Calculations on K2Pb2O3 (I213) with G0W0 with spin-orbit coupling yield a calculated bandgap of 2.4 eV.

With HSE06, we obtain for AsO (P3m1) a calculated bandgap of 4.2 eV.

With HSE06, we obtain for ZnB6N6 (Cm) a calculated bandgap of 0.0 eV.

With r2SCAN, we obtain for Sr3Pb4Cu2S8 (P-1) a calculated bandgap of 1.2 eV.

Calculations on CsSnF3 (R3m) with HSE06 yield a calculated bandgap of 4.3 eV.

With r2SCAN, we obtain for Cu9Al (Amm2) a calculated bandgap of 0.0 eV.

Calculations on SrAg2O2 (P41212) with HSE06 yield a calculated bandgap of 2.6 eV.

With HSE06, we obtain for chalcopyrite CuAlTe2 a calculated bandgap of 2.2 eV. Experimentally, it has a band gap of 2.06 eV.

Calculations on La3ThW6O24 (P1) with HSE06 yield a calculated bandgap of 2.2 eV.

With HSE06, we obtain for HfSeS (P3m1) a calculated bandgap of 1.5 eV.

Calculations on HgCd2Se3 (Cc) with HSE06 yield a calculated bandgap of 0.9 eV.

With HSE06, we obtain for 4H-SnS2 a calculated bandgap of 2.1 eV. As measured, it has a band gap of 2.22 eV (4-layer polytype, optical absorption).

With PBEsol, we obtain for Ca3Hf6N8 (P-3m1) a calculated bandgap of 0.0 eV.

Calculations on BaSrHfSnO6 (F-43m) with HSE06 yield a calculated bandgap of 5.8 eV.

Calculations on Fe3GaB2 (P6/mmm) with r2SCAN yield a calculated bandgap of 0.0 eV.

With r2SCAN, we obtain for Ta2MnSi6 (Immm) a calculated bandgap of 0.0 eV.